Simulation summary

full-Heusler Co2FeAl by MS-B86bl -> DOS near EF (about ±0.4 eV) 0.269 states/eV per atom, electron spin polarization in an energy window around EF 53.69 %, maximum local spin moment 2.799 Bohr magnetons [measured: CoFe0.5Al0.5 (Pm-3m): ordered moment 2.68 μB (film, 10 nm, for Fe, 300 K, XMCD sum rules)]
Sc4Zn (space group I4/mmm) by DFT-r2SCAN -> DOS near EF (about ±0.4 eV) 1.350 states/eV per atom
Cu5SbAs2Se8 (space group P1), two solute atoms near each other by HISS -> DOS near EF (about ±0.4 eV) 0.277 states/eV per atom
Ag3GeS4 (space group Pmn21), neutral vacant germanium site (Va_Ge), 32-atom simulation cell by DFT-r2SCAN -> DOS near EF (about ±0.4 eV) 0.460 states/eV per atom
V4C3 (space group Cmmm), neutral vacant carbon site (Va_C) (site 1 of 2), 28-atom simulation cell by DFT-r2SCAN -> DOS near EF (about ±0.4 eV) 0.632 states/eV per atom
Ti3Ir2CoInGaAl (space group Pm) by DFT (LDA) -> DOS near EF (about ±0.4 eV) 0.630 states/eV per atom, electron spin polarization in an energy window around EF 0.95 %, maximum local spin moment 0.199 Bohr magnetons
Mo2GaC MAX phase (space group P63/mmc), Si substituting for C, 1 in 8 by r2SCAN+D3(BJ)-ATM+SOC -> DOS near EF (about ±0.4 eV) 0.506 states/eV per atom
WTi2C2Si (space group P3m1) by DFT-PBEsol -> DOS near EF (about ±0.4 eV) 0.388 states/eV per atom
Ta3B4 (space group Immm), chlorine on the boron site (Cl_B) (9-fold site), 1 out of 20 by DFT-r2SCAN -> DOS near EF (about ±0.4 eV) 0.270 states/eV per atom
Zr3IrN (space group Cmcm) by HSEsol -> DOS near EF (about ±0.4 eV) 0.401 states/eV per atom
PtPd6Au (space group P4/mmm), neutral vacant palladium site (Va_Pd) (next to 2 Au, 8 Pd and 2 Pt), 32-atom simulation cell by DFT-HSE06 -> DOS near EF (about ±0.4 eV) 1.015 states/eV per atom
Pd2CuAl (space group Pmmm) by mBEEF -> DOS near EF (about ±0.4 eV) 0.276 states/eV per atom
cubic perovskite SrFeO3 (space group Pm-3m), Ge substituting for Fe, 25% Ge by DFT-HSE06 -> DOS near EF (about ±0.4 eV) 0.085 states/eV per atom, electron spin polarization in an energy window around EF 90.32 %, net μ_spin per cell 12 Bohr magnetons, maximum local spin moment 3.644 Bohr magnetons
IrNi2Zn4 (space group I4/mmm), ruthenium on the iridium site (Ru_Ir), 1 out of 4 by vdW-DF-C09 -> DOS near EF (about ±0.4 eV) 0.365 states/eV per atom
Rh5PdSe8 (space group F222), tellurium on the selenium site (Te_Se) (next to 1 Pd and 3 Rh), 1 out of 16 by DFT-PBEsol -> DOS near EF (about ±0.4 eV) 0.524 states/eV per atom
MgPtPdAu (space group Pmmm), lead on the magnesium site (Pb_Mg), 1 out of 8 by HISS -> DOS near EF (about ±0.4 eV) 0.284 states/eV per atom
Au4In3Sb (space group I4/mmm), neutral gold-on-antimony antisite defect (Au_Sb), 32-atom simulation cell by r2SCAN+SOC (remark: doubtful) -> DOS near EF (about ±0.4 eV) 0.362 states/eV per atom
D03 Fe3Ga, palladium on the iron site (Pd_Fe) (next to 8 Fe), 1 out of 24 by DFT-r2SCAN -> DOS near EF (about ±0.4 eV) 0.759 states/eV per atom, electron spin polarization in an energy window around EF -56.88 %, net μ_spin per cell 59.59 Bohr magnetons, maximum local spin moment 2.770 Bohr magnetons
Y2Pd6P3 (space group P31m) by TM -> DOS near EF (about ±0.4 eV) 0.441 states/eV per atom
Zr3Ta5C8 (space group C2/m), neutral vacant tantalum site (Va_Ta) (site 3 of 3), 48-atom simulation cell by v2-sregTM -> DOS near EF (about ±0.4 eV) 0.278 states/eV per atom
Ti2MnIn (space group P4/mmm), thallium on the indium site (Tl_In), 1 out of 8 by v2-sregTM -> DOS near EF (about ±0.4 eV) 0.572 states/eV per atom
Be2Cu4SiGeSe8 (space group Imm2) by DFT-r2SCAN -> DOS near EF (about ±0.4 eV) 0.251 states/eV per atom, excess enthalpy over a mechanical mixture of Amm2 BeCu2SiSe4 and Amm2 BeCu2GeSe4 -1.222 meV per atom
In5Sn3 (space group P4/mmm) by HISS -> DOS near EF (about ±0.4 eV) 0.426 states/eV per atom
C15 TiCo2, indium on the cobalt site (In_Co), 1 out of 16 by DFT-r2SCAN -> DOS near EF (about ±0.4 eV) 1.047 states/eV per atom, electron spin polarization in an energy window around EF -31.67 %, net μ_spin per cell 14.18 Bohr magnetons, maximum local spin moment 1.544 Bohr magnetons